{"compound": "B2 PdIn(110)", "system": "d_slab = 13.8 Å", "method": "BLYP", "density of states within about 0.2 eV of the Fermi level [states/eV per atom]": 0.420}
{"compound": "CaHfO2Te(100)", "space_group": "I4mm", "system": "d_slab = 7.6 Å", "method": "PBEsol", "electron affinity [eV]": 2.0}
{"compound": "TaWS4", "space_group": "Cm", "method": "PBE+D3(BJ)", "volume [Å³/atom]": 18}
{"compound": "SrCaC2As4", "space_group": "Pmmm", "system": "Na substituting for Sr, 1 in 4", "method": "PBEsol", "density of states within about 0.4 eV of the Fermi level [states/eV per atom]": 0.215}
{"compound": "MoAlB MAB phase", "method": "PBEsol", "density of states within about 0.4 eV of the Fermi level [states/eV per atom]": 0.229}
{"compound": "MnCoSi(100)", "space_group": "Pnma", "system": "d_slab = 5.6 Å", "method": "BLYP", "net magnetic moment [μB/atom]": 1.3}
{"compound": "InGaAs2", "space_group": "P3m1", "system": "(11-20) surface, 10.5 Å film", "method": "HSE03", "calculated band gap [eV]": 1.3, "experiment": "Ga0.5In0.5As (alloy): band gap 0.8 eV (polycrystal, 100 K, direct, n = 5e16 to 2.5e18 cm-3, photoconductivity)"}
{"compound": "Ba2InBi", "space_group": "Amm2", "system": "(110) surface, 3.6 Å film", "method": "PBE", "calculated band gap [eV]": 0.0}
{"compound": "L12 PdNi3", "space_group": "Pm-3m", "system": "(111) surface, 4.2 Å film", "method": "AM05", "remark": "doubtful: it includes the strain energy of another functional's geometry", "surface energy [J/m2]": 2.3}
{"compound": "SrPbTi2O6", "space_group": "P4mm", "method": "PBE", "calculated widest gap near the Fermi level [eV]": 1.668, "calculated gap between filled and empty levels [eV]": 1.668, "experiment": "Pb0.5Sr0.5TiO3 (alloy): optical gap 3.55 eV (film)"}
{"compound": "Ge2BiSbTe5", "space_group": "R3m", "system": "scandium-for-bismuth substitution (ScBi), 1 out of 4", "method": "SevenNet-0 (machine-learned potential)", "remark": "doubtful: it includes the strain energy of another functional's geometry", "substitution energy [eV]": -2.0}
{"compound": "ordered Cd0.5Hg0.5Te", "space_group": "P-4m2", "system": "neutral antisite tellurium on the mercury sublattice (TeHg), 32-atom supercell, elemental reference states", "method": "PET-OMAD-S (machine-learned potential)", "formation energy [eV]": 1.7}
{"compound": "InZnSiN3", "space_group": "Cc", "method": "PBEsol", "volume [Å³/atom]": 12}
{"compound": "titanium monoboride(001)", "space_group": "Pnma", "system": "d_slab = 4.6 Å", "method": "LDA", "density of states within about 0.2 eV of the Fermi level [states/eV per atom]": 1.062}
{"compound": "carbon", "space_group": "R-3m", "system": "atomically thin sheet, 2L", "method": "r2SCAN", "remark": "doubtful", "work function [eV]": 4.3, "experiment": "C (graphene, P63/mmc): work function 4.34 eV (monolayer, film)"}
{"compound": "ordered InP0.8As0.2", "space_group": "Imm2", "method": "PBE", "bulk modulus [GPa]": 59}